GGA-PBE gives Ge5Si9 (C2) (-0.8% biaxial strain in the (001) plane) a longest Si bond length in the first coordination shell of 2.424 Å and a strain perpendicular to the (001) plane of 0.469 %.

GGA-PBE gives La₄N₃F₃ (No. 10) (-3% equibiaxial strain in (001)) a theoretical lowest direct bandgap of 1.091 eV.

LDA gives BP (P-6m2) (+2% biaxial strain in the (0001) plane, other dimensions held) a softest optical mode frequency at q = 0 (negative if unstable) of 41.23 1/cm.

r²SCAN gives K3NaSe2O6 (P-3) a mass density of 3.190 g/cm3, an average nearest-neighbor distance of 2.035 Å, a cell length a of 5.958 Å, a length of lattice vector c of 6.675 Å and a mean distance between the selenium site and the 3 closest atoms of 1.704 Å.

SevenNet-0+D3(BJ) (machine-learned potential) predicts that Hg₃PO₄Br (No. 198) has a softest optical mode frequency at q = 0 (negative if unstable) of 16.10 1/cm.

GGA-PBEsol gives a nanosheet of CoBr₂ (cobalt bromide) (uniaxial strain of +2.4% parallel to the shortest primitive vector) a net magnetic moment μ of 1.00 μB/atom.

GGA-PBEsol predicts that Hf₃ZrO₈ (No. 38) (-1.6% uniaxial deformation along [010]) has an E_strained − E_unstrained of 2.284 meV per atom and a uniaxial tensile stress (negative in compression) of -4.053 GPa.

GGA-PBE predicts that InAlAsSb (No. 160) (same cell size and shape as InGaAsSb) has a softest optical mode frequency at q = 0 (negative if unstable) of 45.93 1/cm.

PBE0@PBE predicts that mullite-type Bi₂Al₄O₉ (+1% equibiaxial strain in (001)) has a theoretical lowest direct bandgap of 4.783 eV.

GGA-PBEsol predicts that YSc₂InN₄ (No. 139) (remark: doubtful: it includes the strain energy of another functional's geometry) has a heat of formation of -1.39 eV/atom.

GGA-PBEsol predicts that a nanosheet of GeO (germanium(II) oxide) has an average nearest-neighbor distance of 2.070 Å, a thickness d from the bottommost to the topmost atom of 2.100 Å, a cell length a of 3.567 Å and a mean distance between the germanium site and the 4 closest atoms of 2.070 Å.

GW (G0W0@PBEsol) gives Ge5Si3 (P3m1) a theoretical E_gap of 0.85 eV.

GGA-PBEsol predicts that TaTi2VO8 (Pmmm) (on the lattice of TaTi2NbO8) has a net magnetic moment μ of 0.15 μB/atom.

revPBE+D3(BJ) predicts that Cu₂GaBTe₄ (No. 82) (remark: doubtful) has an effective mass of electrons of 0.21 m0.

GGA-PBE predicts that CaBi₂SnO₆ (No. 148) has a heat of formation of -1.71 eV/atom.

MACE-MPA-0 (machine-learned potential) gives NbSiC₂ (No. 186) a heat of formation of 0.07 eV/atom.

SevenNet-l3i5 (machine-learned potential) gives Pd₂GeSi (No. 123) (remark: doubtful: it relaxed to a cell whose proportions differ from the given one's by over 8%) a second-order elastic constant C11 of 135.3 GPa, a second-order elastic constant C12 of 147.6 GPa, a second-order elastic constant C13 of 139.2 GPa, a second-order elastic constant C33 of 151.5 GPa and a second-order elastic constant C44 of -2.66 GPa.

GGA-PBE gives Ag₂MnGeSe₄ (No. 121) (same cell size and shape as Ag₂MnGeTe₄) a largest local spin magnetic moment μ_spin of 4.689 μB.

MACE-MPA-0 (machine-learned potential) gives LiLaIn₆ (No. 123) (+2% uniaxial deformation along [110]) an E_strained − E_unstrained of 1.398 meV per atom and a uniaxial tensile stress (negative in compression) of 0.854 GPa.

PET-OMat-S (machine-learned potential) predicts that SrAu₅ (No. 191) (-0.75% uniaxial deformation along [0001]) (remark: without LO-TO splitting) has a highest phonon wavenumber at q = 0 (without LO–TO splitting) of 158 1/cm.

r2SCAN+SOC predicts that Na₂ClBr (No. 166) (same cell size and shape as Ag₂ClBr) has a theoretical E_gap of 5.55 eV.

GGA-PBEsol predicts that CdSnSTe (R3m) has a theoretical E_gap of 0.36 eV.

r²SCAN gives Sn3S2Se (C2/m) (C2/m order) (remark: doubtful: it includes the strain energy of another functional's geometry) a heat of formation of -0.41 eV/atom.

CHGNet 0.3.0 (machine-learned potential) predicts that rhombohedral potassium niobium oxide (+2% equibiaxial strain in (0001)) has an E_strained − E_unstrained of 6.301 meV per atom and an average of the two in-plane principal stresses (tension taken as positive) of 3.538 GPa.

B3LYP gives ScAl₂N₃ (No. 8) a theoretical E_gap of 5.32 eV.

MACE-MPA-0+D3(BJ) (machine-learned potential) predicts that GaAlSe₃ (No. 12) (remark: without LO-TO splitting) has a highest phonon wavenumber at q = 0 (without LO–TO splitting) of 297 1/cm.

RPBE predicts that CsK₄ (No. 12) (remark: doubtful: it includes the strain energy of another functional's geometry) has a heat of formation of 0.06 eV/atom.

HSE06@PBE predicts that paraelectric LN (-1% equibiaxial strain in (0001)) has a theoretical lowest direct bandgap of 4.577 eV. In experiments on unstrained LiNbO3 (R3c), the smallest direct gap is 4.12 eV (optical absorption).

r2SCAN+rVV10 gives Ta₂Nb₂VC₅ (No. 44) a N(E) within ~0.2 eV of EF of 0.397 states/eV per atom.

PET-MAD-S 1.6 (machine-learned potential) gives InAlPAs (No. 156) (remark: without LO-TO splitting) a highest phonon wavenumber at q = 0 (without LO–TO splitting) of 370 1/cm.

PET-OMAD-S (machine-learned potential) predicts that Ti₂PbC MAX phase (-1.5% equibiaxial strain in (0001)) has an average volume per atom of 14.9 Å³ per atom.

PBE+D3(BJ) gives hexagonal ZIS (No. 186) (-2% uniaxial deformation along [11̄00]) (remark: without LO-TO splitting) a highest phonon wavenumber at q = 0 (without LO–TO splitting) of 371 1/cm.